DFT results

compound; space group; system; functional; remark; result; experiment
ScYGaN3; P3m1; -; PET-OMAD-S (machine-learned potential); -; atomic volume 11.6 Å³ per atom; -
Ga5AlP3As3; Pmm2, No. 25; -; GFN1-xTB (tight binding); -; atomic volume 22.9 Å³ per atom; -
SnSi3C2Ge2; Cm; +2% uniaxial strain along [001], other dimensions held; PBE; -; computed band gap E_g 0.00 eV; -
Pd4Au3Ag; C2/m; -; EAM (force field); -; atomic volume 15.8 Å³ per atom; -
ordered Ga0.625Al0.375S; P3m1, No. 156; in the unit cell of Ga5Al3Se8; PBE0@PBE; -; computed band gap E_g 2.54 eV; -
AlPSe4; I222, No. 23; -; HSE06@PBE; -; computed band gap E_g 1.90 eV; -
PdFe; P-6m2; -; EAM (force field); -; wavenumber of the lowest-lying optical phonon at the Brillouin zone centre (negative if imaginary) 103.9 cm-1; -
Cr3NiBi4; P-3m1, No. 164; in the unit cell of Cr3NiSb4; LAK; -; magnetic moment 1.32 μB per atom; -
Sr3HfTi2O9; Cmmm, No. 65; (001) plane strained biaxially by -1%; MACE-MPA-0 (machine-learned potential); -; "strain-induced change in total energy 2.959 meV per atom; average in-plane stress (σ_xx + σ_yy)/2 (tensile > 0) -3.762 GPa"; -
demicheleite-(I) (BiSI); Pnma; -; HSE06@PBE; -; computed smallest direct gap 2.630 eV; smallest direct gap 1.63 eV (room-temperature photoluminescence peak)
ordered Ge0.25Si0.75C; P3m1, No. 156; (0001) plane strained biaxially by +1.5%; PBEsol; -; atomic volume 11.0 Å³ per atom; -
In5PAs3Sb; Cm; -; HSE06; -; computed smallest direct gap 0.378 eV; -
PdCoGaAl; P4mm, No. 99; -; SevenNet-l3i5 (machine-learned potential); -; compression modulus 181 GPa; -
InAlPAs; P3m1; on the lattice of InGaPAs; PET-MAD-S 1.6 (machine-learned potential); without LO-TO splitting; maximum zone-center phonon frequency (no LO-TO splitting) 403 cm-1; -
RuCo; Pm-3m, No. 221; -; MACE-MPA-0 (machine-learned potential); -; energy difference ΔE with respect to the P3m1 phase 203.7 meV per atom; -
LaH2F; P6/mmm, No. 191; -1% uniaxial strain parallel to [11-20]; HSE06@PBE; -; computed smallest direct gap 3.255 eV; -
CsRbZrF6; P-3m1; -0.75% uniaxial strain along [1-100]; PBEsol; -; atomic volume 18.3 Å³ per atom; -
Li2GeTeO6; R3; -1% biaxial strain in the (0001) plane; PBE; -; lattice strain perpendicular to the (0001) planes 0.598 %; -
InAlGa2O6; R3; +3% uniaxial strain along [1-100], other dimensions held; PBE; -; "mean nearest-neighbour distance 1.968 Å; minimum first-shell coordination distance d_min of In 2.116 Å; longest In–X distance (X = first-shell neighbor) 2.330 Å"; -
MoReS4; P-6m2; -; PBE; -; D(E) averaged from about 0.2 eV below to about 0.2 eV above E_F 0.605 states/eV per atom; -
TiSiO4; F-43m; -; MACE-MPA-0 (machine-learned potential); -; wavenumber of the lowest-lying optical phonon at the Brillouin zone centre (negative if imaginary) -57.97 cm-1; -
ordered Cd0.25Zn0.75; Pmm2, No. 25; +1.6% uniaxial strain parallel to [010]; RPBE; -; "D(E) averaged from about 0.2 eV below to about 0.2 eV above E_F 0.282 states/eV per atom; Fermi velocity averaged over the Fermi surface 10.66 10⁵ m/s"; -
w-BN; -; (11-20) plane strained biaxially by +2%; PBEsol; -; "wavenumber of the lowest-lying optical phonon at the Brillouin zone centre (negative if imaginary) 463.2 cm-1; average high-frequency dielectric constant 4.691"; unstrained BN (phase not stated): electronic permittivity 4.5 (optical dielectric constant)
CoPtAl; F-43m, No. 216; -; PBEsol; -; "D(E) averaged from about 0.2 eV below to about 0.2 eV above E_F 1.301 states/eV per atom; Fermi velocity averaged over the Fermi surface 2.224 10⁵ m/s; spin polarization ratio near the Fermi energy -70.30 %; largest single-site spin moment (m_max) 1.658 Bohr magnetons; isotropically averaged Drude plasma energy 5.108 eV; direction-averaged ρλ 9.674 10⁻¹⁶ Ω m²"; -
TiVO4; Cmmm, No. 65; +4.5% strain along [001], no Poisson relaxation; optB88-vdW; -; magnetic moment 0.17 μB per atom; -
ordered Sn0.2Si0.8C; R3m, No. 160; ε_biax = +4.5% in the (0001) plane, all other strains zero; MACE-MPA-0+D3(BJ) (machine-learned potential); -; "strain-induced change in total energy 64.22 meV per atom; average in-plane stress (σ_xx + σ_yy)/2 (tensile > 0) 17.98 GPa"; -
Sn3S5Se; P3m1, No. 156; -; PET-OMAD-S+D3(BJ) (machine-learned potential); -; compression modulus 44 GPa; -
NbW2MoSe8; P3m1, No. 156; -; r2SCAN; -; D(E) averaged from about 0.4 eV below to about 0.4 eV above E_F 0.203 states/eV per atom; -
ScTiO3; R3m, No. 160; -; r2SCAN; -; heat of formation -3.14 eV per atom; -
PbBr2; -; sheet, +4.8% biaxial strain in its plane; MS2; -; E_vac − E_VBM 7.09 eV; -
ordered In0.5Ga0.5Te; P-6m2, No. 187; -; PBE+D3; -; atomic volume 33.4 Å³ per atom; -
CoZnO2; P-4m2, No. 115; -; PBE; -; largest single-site spin moment (m_max) 2.455 Bohr magnetons; -